| crystal | space group | case | method | remark | theoretical minimum direct energy gap [eV] | experiment |
|---|---|---|---|---|---|---|
| α-anhydrous beryllium sulfate | - | [110] axis strained uniaxially by -3% | PBEsol | - | 7.213 | - |
| wurtzite cadmium(II) selenide | - | [0001] axis strained uniaxially by +1% | HSE06@PBE | - | 1.268 | unstrained CdSe (P63mc): band gap = 1.7 eV (300 K) |
| Sc₂GeSiO₇ | Cm | - | HSE06 | - | 6.690 | - |
| Al5BN6 | P3m1 | at 5 GPa | PBE0@PBE | - | 6.464 | - |
| ordered Cd₀.₅Hg₀.₅S₀.₅Se₀.₅ | P3m1 | - | PBE0 | - | 1.135 | - |
| Te2MoO9 | Cmmm | - | rSCAN | - | 1.934 | - |
| ordered MoSe₀.₂₅Te₁.₇₅ | P3m1 | [11̄00] axis strained uniaxially by -0.5% | HSE06@PBE | - | 1.127 | - |
| Ga₂AlN₃ | P3m1 | +3% (0001) biaxial strain | GW (G0W0 from PBE) | - | 3.108 | Ga2AlN3 (alloy, P63mc): band gap = 4.09 eV (film, photoluminescence peak) |
| SnPtS4 | - | sheet | HSE06@PBE | - | 2.561 | - |
| HfPtS2Se2 | P2/m | - | r2SCAN | - | 0.880 | - |
| TaVO5 | Cmcm | on the lattice of TaNbO5 | r2SCAN | - | 0.333 | - |
| Zr2Se3S3 | - | sheet, +2% biaxial strain in its plane | r2SCAN | - | 1.116 | - |
| CdCl₂ (cadmium dichloride) | R3̄m | - | rVV10 | - | 3.200 | band gap = 6.4 eV (single crystal, near-normal-incidence reflectance) |
| ordered Ga₀.₂In₀.₈As | Imm2 | under 0.5 GPa pressure | MS2 | doubtful: the gap is so narrow that the bands may be crossed or inverted | 0.091 | Ga0.2In0.8As (alloy, zinc blende, F-43m): band gap = 0.51 eV (film, 300 K, photoluminescence) |
| YInGa₂O₆ | R3 | +2% (101̄0) biaxial strain | PBE | - | 2.177 | - |
| villiaumite (sodium fluoride) | - | - | revPBE | - | 6.317 | band gap = 11.5 eV (approximate) |
| ScTeCl | - | 2D slab, uniaxial Δa/a_0 = -2%, with a the shortest lattice vector | PBEsol | - | 2.160 | - |
| ordered Sc₀.₂₅In₀.₂₅Al₀.₅N | Pm | - | HSE06 | - | 3.520 | - |
| ordered Sn₀.₂₅Ge₀.₅Si₀.₂₅O₂ | C2 | (100) plane strained biaxially by +3%, remaining dimensions unchanged | r2SCAN | - | 3.601 | - |
| Li2NbBiO6 | R3 | -1.6% uniaxial strain along [1-100] | HSE06@PBE | - | 3.002 | - |
| ordered ZnSe₀.₅Te₀.₅ | P3m1 | - | LDA | - | 0.411 | ZnSe0.5Te0.5 (alloy, F-43m): band gap = 2.12 eV |
| HfSnS4 | P-3m1 | -1.6% uniaxial strain along [11-20] | HSE06@PBE | - | 2.510 | - |
| Ta₂O₅ (ditantalum pentoxide) | Pmm2 | +2% (001) biaxial strain | PBE | - | 2.494 | unstrained Ta2O5 (Amm2): band gap = 4.0 eV (powder, diffuse reflectance) |
| HfSi₂O₆ | C222 | [010] axis strained uniaxially by -2% | HSE06@PBE | - | 6.867 | - |
| Sr₂InTaO₆ | Fm3̄m | - | PBE0 | - | 6.694 | Sr2InTaO6 (P21/c): band gap = 3.84 eV (powder, diffuse reflectance) |
| ordered Sc₀.₅Ga₀.₅N | R3̄m | - | RPBE | - | 2.738 | - |
| ordered Cd₀.₈Zn₀.₂Te | Imm2 | - | HSE06@PBE | - | 1.430 | Cd0.8Zn0.2Te (alloy, F-43m): band gap = 1.57 eV (300 K, optical transmission cut-on) |
| ordered Cd₀.₅Zn₀.₅Sc₂O₄ | F4̄3m | - | PBEsol | - | 2.983 | - |
| GeSe (germanium(II) selenide) | - | 2D slab, biaxial strain ε_∥ = -1% | r2SCAN | - | 2.862 | - |
| ScGaAl2N4 | Pm | +4.5% biaxial strain in the (010) plane | HSE06 | - | 3.922 | - |
| K₄CdP₂ | R3̄m | [0001] axis strained uniaxially by +1% | revPBE+D3(BJ) | - | 1.163 | - |
| Mg2SnO4 | Pbam | - | LDA | - | 2.600 | - |